DFT results

Task: estimate the DFT-PBE result for Nb2Rh5Cu2Al5 (P4mm).
Answer: computed E_gap 0.00 eV

Task: estimate the hybrid DFT (HSE06) result for a (110)-oriented chalcopyrite CGSe surface (I-42d) (3.9 Å thin film).
Answer: computed E_gap 2.85 eV
Experimentally, bulk CuGaSe2 (I-42d) has a band gap of 1.68 eV (bulk).

Task: estimate the optB86b-vdW result for rock-salt nickelous oxide (remark: doubtful).
Answer: computed E_gap 0.00 eV
As measured, NiO (Fm-3m) has a band gap of 4.3 eV (rocksalt (cubic)).

Task: estimate the DFT (LDA) result for a (11-20)-oriented PbGeCSi surface (R3m) (3.8 Å thin film).
Answer: computed E_gap 0.79 eV

Q: What does hybrid DFT (HSE06) give for a (010)-oriented YCN surface (C2/m) (5.6 Å thin film)?
A: The computed E_gap is 0.96 eV.

Task: estimate the HSE06@PBE result for Mg6SiGe2 (Immm).
Answer: computed E_gap 0.52 eV

Task: estimate the DFT-PBE result for the (110) surface of NaI (Fm-3m) (11.3 Å film).
Answer: computed E_gap 3.19 eV
In experiments on bulk NaI (Fm-3m), the band gap is 5.8 eV.

Q: What does hybrid DFT (HSE06) give for a 2D slab of MoWTe4 (Pmmn) (1 monolayer)?
A: The computed E_gap is 1.58 eV.